Computed values

Crystal, Space group, System, Theory, Atomic volume [Å³ per atom], experiment
trigonal InGaTiAs₃, P3m1, -, DFT-PBE, 26, -
geikielite (MgTiO3), R-3, -3% uniaxial strain along [11-20], PET-OMat-S (machine-learned potential), 10, unstrained MgTiO3 (R-3): volume 10.25 Å³/atom (diffraction)
monoclinic CuAlW₂O₈, P2, -, PBE+U, 11, -
Y2Zr2O7, Fd-3m, -, DFT-PBEsol, 13, -